AlV2O4 (space group Cm) | r²SCAN+U | net magnetic moment μ: 0.00 μB/atom
Ti2Zn3Sn (space group P63/mmc) | r2SCAN meta-GGA | formation energy from the elements: -0.20 eV/atom
ZnBeWMoN4 (space group P3m1) | HSE06 hybrid DFT | computed electronic band gap: 0.70 eV
VCuSi2 (space group P4/nmm) | r2SCAN meta-GGA | formation energy from the elements: -0.32 eV/atom
SrLa2SnTe2 (space group P-3m1) | r2SCAN meta-GGA | crystallographic density D_x: 5.63 g/cm^3 | energy relative to the most stable decomposition products: 17 meV/atom | cohesive energy E_c: 4.53 eV/atom | D(E_F): 0.04 per eV per atom
RuO2F (space group C2/c) | HSE06 hybrid DFT | formation energy from the elements: -1.03 eV/atom
spinel ZnCo2O4, spin-unpolarized | HSE06 hybrid DFT | computed electronic band gap: 4.03 eV [observed: ZnCo2O4 (Fd-3m): band gap = 1.3 eV (film, x-ray photoemission and absorption with optical spectroscopy)]
V9InSn2 (space group Cmcm) | DFT (PBEsol) | computed electronic band gap: 0.00 eV
Ca6Pd5RhF24 (space group Fmmm) | HSE06 hybrid DFT | mean atomic volume: 13.7 A^3/atom
Rb5Zr4F21 (space group P21) | HSE06 hybrid DFT | computed smallest valence-to-conduction band separation at the same k-point: 8.25 eV
Zr9CoPd8CuPb9 (space group I-4m2), (110)-oriented surface | r2SCAN meta-GGA | surface energy γ: 1.43 J m⁻²
Sc3InSe6 (space group Pna2_1) | r²SCAN+rVV10 | mean atomic volume: 25.2 A^3/atom